First-principles data

HSE06 hybrid DFT gives HoOCl (space group P4/nmm) (remark: 4f levels left out) a computed minimum direct band gap of 6.58 eV.
HSE06 hybrid DFT predicts that Li4HgAs2 (space group R-3m) has a computed minimum direct band gap of 1.73 eV, a bandgap calculated with spin–orbit coupling (SOC) of 0.94 eV and a computed minimum vertical band gap in the presence of SOC of 1.65 eV.
r2SCAN meta-GGA predicts that NaBeGaCl4 (space group P21/m) has a computed minimum direct band gap of 4.80 eV.
r2SCAN meta-GGA predicts that Sr2Mg(BO3)2 (space group C2/m) has a computed minimum direct band gap of 5.46 eV. In the lab, it shows an optical gap of 7.21 eV (single crystal, UV cut-off edge in transmission).
HSE06 hybrid DFT gives Rb2C2 (space group Pnma) a computed minimum direct band gap of 4.93 eV and a bandgap calculated with spin–orbit coupling (SOC) of 4.87 eV.
HSE06 hybrid DFT predicts that C19H17NaO19Zn3 (space group P1) has a computed minimum direct band gap of 4.76 eV and a bandgap calculated with spin–orbit coupling (SOC) of 4.73 eV.
r2SCAN meta-GGA gives Cs3K2PuF9 (space group P-3m1) a computed minimum direct band gap of 1.47 eV and a bandgap calculated with spin–orbit coupling (SOC) of 1.52 eV.
HSE06 hybrid DFT gives BiInO3 (space group R-3) a computed minimum direct band gap of 2.85 eV, a bandgap calculated with spin–orbit coupling (SOC) of 2.68 eV and a computed minimum vertical band gap in the presence of SOC of 2.68 eV.